Simulation summary

Task: estimate the DFT (PBEsol) result for Mn3AgZn4 [Cmmm].
Answer: net magnetic moment 1.10 μB per atom

Q: What does WC give for BaVSe3 [P6_3/mmc] (spins alternating (0001) planes)?
A: The net magnetic moment is 0.00 μB per atom.

Task: estimate the DFT (PBE) result for cubic cesium manganese fluoride (on the lattice of CsCdF3).
Answer: net magnetic moment 1.00 μB per atom

Task: estimate the DFT (PBE) result for thortveitite-type manganese pyrovanadate (+3% uniaxial strain along [100]).
Answer: net magnetic moment 0.91 μB per atom

Task: estimate the DFT (PBE) result for chromium nitride [I4/mmm] (+1.2% biaxial strain in the (001) plane).
Answer: net magnetic moment 0.00 μB per atom

Q: What does LDA+SOC give for β-cobalt?
A: The net magnetic moment is 1.59 μB per atom.
When it is measured, the saturation moment per atom is 1.7 μB (close-packed cubic).

Q: What does PBE+U give for Co3MnSiO7 [P6_3]?
A: The net magnetic moment is 0.00 μB per atom.

Q: What does PBE+D3(BJ) give for VHfTaS6 [P3m1] (+1% uniaxial strain along [1-100])?
A: The net magnetic moment is 0.12 μB per atom.

Task: estimate the DFT (PBE) result for C15 ZrMn2 [Fd-3m] (spins alternating (001) planes).
Answer: net magnetic moment 0.00 μB per atom

Q: What does revPBE give for Fe2PtNi5 [P4/mmm]?
A: The net magnetic moment is 1.19 μB per atom.

Q: What does vdW-DF-cx give for manganese sulfide [Cmc2_1] (-1% uniaxial strain along [001])?
A: The net magnetic moment is 0.00 μB per atom.

Q: What does HSE06 hybrid DFT give for MnNiF4 [Cmmm]?
A: The net magnetic moment is 0.50 μB per atom.

Task: estimate the DFT (PBEsol) result for Ti3Co3Ge2Si [P-62m] (-1% biaxial strain in the (0001) plane).
Answer: net magnetic moment 0.00 μB per atom

Q: What does DFT (PBEsol) give for YMn6Sn4Ge2 [P6/mmm]?
A: The net magnetic moment is 0.95 μB per atom.
As measured, it has a saturation moment per atom of 0.9846 μB (hexagonal, Ge on 2c, single crystal, 1.8 K, DC magnetization).

Q: What does DFT-LDA give for Rh3Co7 [P3m1] (+2% biaxial strain in the (0001) plane, other dimensions held)?
A: The net magnetic moment is 1.22 μB per atom.

Q: What does DFT (PBE) give for Mn3Fe2Ni5 [P4/mmm] (+0.75% biaxial strain in the (001) plane)?
A: The net magnetic moment is 1.99 μB per atom.

Q: What does PBE+U give for Rb4Mg3NiF12 [Cmmm]?
A: The net magnetic moment is 0.10 μB per atom.

Q: What does r2SCAN meta-GGA give for Fe3PtNi8 [C2/m]?
A: The net magnetic moment is 1.31 μB per atom.

Task: estimate the RPBE result for PtMn [P4/mmm] (+3% shear strain between [100] and [001]).
Answer: net magnetic moment 0.00 μB per atom

Task: estimate the DFT (PBEsol) result for Co3Bi2S2 [C2/m].
Answer: net magnetic moment 0.10 μB per atom

Task: estimate the PW91 result for CaMnSi [P4/nmm] (+1.5% uniaxial strain along [001]).
Answer: net magnetic moment 0.65 μB per atom

Task: estimate the DFT (PBEsol) result for FePtNi2 [Pmmm] (+0.8% biaxial strain in the (001) plane).
Answer: net magnetic moment 1.08 μB per atom

Q: What does DFT (PBEsol) give for BaCaCr2O6 [P4/mmm] (spins ferromagnetic)?
A: The net magnetic moment is 0.39 μB per atom.

Task: estimate the revPBE result for Fe3Co2Ni [P-3m1].
Answer: net magnetic moment 2.04 μB per atom